Simulation summary

At the LDA level, trigonal SrMgO₂ in P3₁21 shows a mean clamped-ion dielectric constant of 3.385, an orientationally averaged refractive index in the long-wavelength limit of 1.840 and a birefringence Δn (ne − no) of 0.013. According to HSE06, wolframite-type MgMoO4 in P2/c (-2.4% biaxial strain in the (001) plane) has a calculated Eg (direct) of 3.981 eV. In experiments on MgMoO4 (C2/m), the optical gap is 4.97 eV (the energy at which the edge's Urbach tails converge, from 100 to 500 K, by optical absorption, on a single crystal). According to PET-OMat-S (machine-learned potential), trigonal YPd₂AlGa₂ in P3̄m1 has an elastic stiffness c44 of 39.45 GPa, a Poisson's ratio (Voigt–Reuss–Hill average) of 0.341, a polycrystalline P-wave velocity of 4.385 km/s, a transverse sound velocity vt of the polycrystalline aggregate of 2.153 km/s and an elastic Debye temperature θD of 274.1 K. At the PET-MAD-S 1.6 (machine-learned potential) level, MgZn3STe3 in R3m shows a minimum optical phonon frequency ω_min at the Γ point (imaginary modes negative) of 61.02 cm^-1. At the B3LYP level, monoclinic NaLa₂TlTe₄ in P2/m (remark: without LO-TO splitting) shows a highest optical phonon frequency at Γ of 141 cm^-1. At the PBEsol level, monoclinic Ba₂V₃O₉ in P2₁ (-0.5% isotropic strain within the (001) plane) shows a minimum optical phonon frequency ω_min at the Γ point (imaginary modes negative) of 49.83 cm^-1. At the r2SCAN+D3(BJ) level, tetragonal Cs₂CaH₂F₂ in I4/mmm shows a formation energy per atom of -2.02 eV per atom. At the HSE06 level, tetragonal ordered Cd₀.₅Mg₀.₅Se in P4/mmm shows a minimum optical phonon frequency ω_min at the Γ point (imaginary modes negative) of 53.79 cm^-1. According to HSE06, orthorhombic AgCu₂Sn in Amm2 has an average volume per atom of 16.1 Å³ per atom. At the PBEsol level, tetragonal SrMg₂H₆ in P4/mmm (12 GPa) (remark: without LO-TO splitting) shows a highest optical phonon frequency at Γ of 2209 cm^-1. According to PBEsol, trigonal Mg₂BeP₂ in P3m1 (remark: without LO-TO splitting) has a highest optical phonon frequency at Γ of 545 cm^-1. At the HSE06 level, orthorhombic ordered Ge₀.₂₅Sn₀.₆₂₅Si₀.₁₂₅ in Cmm2 (+3% isotropic strain within the (001) plane) shows a calculated electronic band gap of 0.00 eV. According to PET-MAD-S 1.6 (machine-learned potential), tetragonal TiAlC in P4/nmm has an elastic stiffness c44 of 107.6 GPa and a Poisson's ratio (Voigt–Reuss–Hill average) of 0.222. According to HSE06, trigonal LaCoPoO₆ in P312 (+1.5% isotropic strain within the (0001) plane) has a calculated Eg (direct) of 3.035 eV. According to r²SCAN, ScPt2Pb in Fm-3m (on the lattice of ScCo2Pb) has a nearest-neighbor distance averaged over all atoms of 2.727 angstrom and a mean distance between the platinum site and the 8 closest atoms of 2.727 angstrom. According to HSE06, orthorhombic KNO₃ in Pmmn has a calculated electronic band gap of 5.17 eV.